DFT results

Ga$_{3}$In$_{2}$AlN$_{6}$ (#8), +0.5% [100] uniaxial strain / PET-OMAD-S (machine-learned potential) / volume per atom 12.6 A^3/atom
ZrSi$_{3}$O$_{8}$ (#5) / DFT-PBE / volume per atom 16.8 A^3/atom
Mn$_{2}$BiSbO$_{6}$ (#146), AFM stacking of FM (0001) layers / PBEsol+U / volume per atom 12.4 A^3/atom
InGaAlSb3 (P3m1) / rSCAN / volume per atom 31.2 A^3/atom
monoclinic Nb₂WTiO₈ (Pm, No. 6), (001) biaxial strain, ε = +0.8% / MACE-MPA-0 (machine-learned potential) / volume per atom 12.1 A^3/atom
GeSiO$_{4}$ (#150), under 3 GPa / SCAN / volume per atom 15.5 A^3/atom
Cr$_{4}$Ti$_{4}$CN$_{7}$ (#38) / DFT-PBEsol / volume per atom 9.0 A^3/atom
CuPdNiIn (F-43m) / DFT-PBE / volume per atom 14.7 A^3/atom
AlB7As8 (Pmm2) / r²SCAN+D3(BJ) / volume per atom 19.2 A^3/atom
Au3CuSn4 (C2/m), -3% biaxial strain in the (001) plane / DFT (LDA) / volume per atom 20.4 A^3/atom
W$_{3}$Nb$_{2}$Ta (#6) / DFT-r2SCAN / volume per atom 16.8 A^3/atom
PtTiS$_{4}$ (#10) / PBE+D3(BJ) / volume per atom 18.2 A^3/atom
beta-cesium lead iodide, biaxial ε$_{∥}$ = -1.5%, (001) plane / DFT-PBEsol / volume per atom 45.9 A^3/atom [expt.: unstrained CsPbI3 (Pnma): volume 44.51 Å³/atom (295 K, diffraction)]
PbTaSe$_{2}$ (#187) / rev-vdW-DF2 / volume per atom 25.0 A^3/atom [expt.: volume 23.96 Å³/atom (diffraction)]
NbTaP$_{2}$ (#8) / PET-OMat-S (machine-learned potential) / volume per atom 16.0 A^3/atom
Be4La2YScO10 (P1), -3% uniaxial strain along [001] / PET-OMat-S (machine-learned potential) / volume per atom 10.9 A^3/atom
ZnCaO$_{2}$ (#156), biaxial ε$_{∥}$ = -1.5%, (11$\bar{2}$0) plane / DFT (LDA) / volume per atom 13.8 A^3/atom
GeSi$_{2}$O$_{6}$ (#21), -2.25% [001] uniaxial strain / DFT-PBEsol / volume per atom 14.6 A^3/atom
monoclinic hafnium oxide, biaxial ε$_{∥}$ = +1%, (001) plane / PW91 / volume per atom 11.9 A^3/atom [expt.: unstrained HfO2 (P21/c): volume 11.53 Å³/atom (diffraction)]
Sn$_{2}$YTlO$_{6}$ (#121) / MACE-MPA-0 (machine-learned potential) / volume per atom 13.7 A^3/atom
TaBaO$_{3}$ (#221), biaxial ε$_{∥}$ = -1.5%, (111) plane / PET-OMAD-S (machine-learned potential) / volume per atom 13.3 A^3/atom
PtSnSe$_{4}$ (#13), -0.8% [010] uniaxial strain / rev-vdW-DF2 / volume per atom 24.2 A^3/atom
ordered InGa₀.₅Al₀.₅Se₃ (P6̄m2) / PBE+D3(BJ)-ATM / volume per atom 24.6 A^3/atom
Co$_{6}$NbTa (#187) / DFT-PBEsol / volume per atom 11.6 A^3/atom
B1 lithium bromide / DFT-r2SCAN / volume per atom 20.3 A^3/atom [expt.: volume 20.81 Å³/atom (diffraction)]
titanium dioxide (#154), biaxial ε$_{∥}$ = +1.6%, (0001) plane / DFT-PBE / volume per atom 20.4 A^3/atom [expt.: unstrained TiO2 (P42/mnm): volume 10.40 Å³/atom (diffraction)]
TiMoO4F2 (Pmmm), at 2 GPa / PET-OMAD-S (machine-learned potential) / volume per atom 13.9 A^3/atom
AlGaCu$_{2}$O$_{4}$ (#164), biaxial ε$_{∥}$ = +3.6%, (10$\bar{1}$0) plane / MACE-MPA-0 (machine-learned potential) / volume per atom 11.4 A^3/atom
PtNiAl3 (P3m1), at 8 GPa / CHGNet 0.3.0 (machine-learned potential) / volume per atom 14.3 A^3/atom
CuPt-type Ga$_{2}$AsSb / DFT-PBEsol / volume per atom 25.6 A^3/atom
Al$_{4}$WTi (#22) / MACE-MPA-0 (machine-learned potential) / volume per atom 15.6 A^3/atom
VNbLi$_{8}$K$_{2}$O$_{10}$ (#1) / DFT-PBEsol / volume per atom 10.6 A^3/atom